Calculated properties

[PBEsol] La2Y2PTeSe2 (space group P2/m), superlattice period 2 + 2: density of states within about 0.4 eV of the Fermi level = 0.431 states/eV per atom
[EAM (force field)] Mg4NiPdAl2 (space group P-3m1), superlattice period 2 + 2: volume = 19.6 Å³/atom
[PET-MAD-S 1.6 (machine-learned potential)] Sr4GeSi3 (space group Pmm2): volume = 28.0 Å³/atom
[LDA] HfMn2P2 (space group I4/mmm): density of states within about 0.4 eV of the Fermi level = 0.724 states/eV per atom
[PBEsol] RuO2 (space group P42/mnm): volume = 10.3 Å³/atom; vs experiment: volume = 10.46 Å³/atom (diffraction)
[r2SCAN+D3(BJ)] PbZnSeTe, freestanding sheet, bilayer, one layer rotated by 180°, Se at the hollow site (remark: doubtful): electron affinity = 4.30 eV
[PBEsol] ZnAsP (space group R3m): density = 5.538 g/cm³, mean distance to the nearest neighbour = 2.502 Å, lattice constant a = 3.437 Å, lattice constant c = 15.06 Å, mean distance from Zn to its 12 nearest neighbours = 3.047 Å
[DD-RSH-CAM] Sr2H2O2ClBr (space group P3m1): median energy of the optical transitions = 12.84 eV
[MACE-MPA-0 (machine-learned potential)] TaPd3 (space group Pmmn): energy of formation = -0.47 eV/atom; vs experiment: TaPd3 (I4/mmm): formation enthalpy = -144.4 kJ/mol (direct synthesis calorimetry at 1473 K)
[PBEsol] Re2S2TeSe (space group P-4m2), superlattice period 2 + 2: volume = 19.8 Å³/atom
[LDA] Te2Se, freestanding sheet, 2L, θ = 180°, Te atop Te: binding energy of the two layers = 0.300 J/m²
[PBEsol] YSi3 (space group Cmcm): density of states within about 0.4 eV of the Fermi level = 0.337 states/eV per atom